CePt3Al5 (Pnma): calculated and measured properties

Volume: expt.: 17.29 Å³/atom (291 K, diffraction) | calculated: r2SCAN 17.39 Å³/atom